Computed values

1. GaAlN2 (space group R-3m): PBE0@PBE calculated band gap 4.36 eV
2. CdZnS2 (space group R3m), uniaxially strained by -0.8% along [0001]: PET-OMat-S (machine-learned potential) volume 23.0 Å³ per atom
3. 1T-SnSSe: PBE+D3(BJ) (remark: doubtful) static dielectric constant 18.3
4. cinnabar-type mercuric selenide: PET-MAD-S 1.6+D3(BJ) (machine-learned potential) volume 26.7 Å³ per atom [lab value: HgSe (F-43m): volume = 28.15 Å³/atom (diffraction)]
5. paraguanajuatite (bismuth(III) selenide): PBEsol+D3(BJ) volume 27.4 Å³ per atom [lab value: volume = 28.38 Å³/atom (diffraction)]
6. hexagonal gallium(III) phosphide, 1.5 GPa: DFT-HSE06 calculated smallest direct gap 2.275 eV [lab value: GaP (P63mc): band gap = 2.19 eV (nanostructure, film, 10 K, photoluminescence excitation)]
7. 4H-zinc sulphide, P63mc starting geometry (form 2): DFT-PBEsol energy relative to the P63mc (form 1) structure 0.79 meV/atom
8. CoPtCu6 (space group P-6m2): DFT (LDA) calculated band gap 0.00 eV
9. WSSe, nanosheet, isotropic in-plane strain of +1%: DFT-HSE06 calculated band gap 2.16 eV
10. Al4As3Sb (space group R3m), under biaxial strain of +2% in the (0001) plane: DFT-PBE lowest optical phonon at the zone centre (negative if imaginary) 49.13 cm⁻¹
11. Sn2SSe (space group Pmn2_1), 1.5 GPa: rVV10 (remark: without LO-TO splitting) highest zone-center phonon frequency 242 cm⁻¹
12. HfCl4 (hafnium tetrachloride) (space group P2/c): PBE+D3(BJ) mean electron effective mass 2.63 electron masses
13. LiCaAlF6 (lithium calcium aluminum fluoride) (space group P312): DFT-PBEsol volume 11.6 Å³ per atom [lab value: LiCaAlF6 (P-31c): volume = 11.63 Å³/atom (diffraction)]
14. NaLaTi2O6 (sodium lanthanum titanate) (space group P4/mmm): SevenNet-0 (machine-learned potential) elastic constant C44 72.64 GPa, Poisson's ratio (Hill average) 0.292, longitudinal speed of sound in a polycrystal 7.615 km/s, transverse speed of sound in a polycrystal 4.126 km/s, elastic Debye temperature 599.2 K
15. AlV2O4 (space group Fd-3m), started as Imma: r2SCAN+rVV10 (remark: not the ground state) net magnetic moment 0.71 μB per atom
16. BN (boron nitride) (space group Fmm2): GW (G0W0@PBEsol) calculated band gap 4.92 eV [lab value: BN (h-BN, P63/mmc): band gap = 6.1 eV]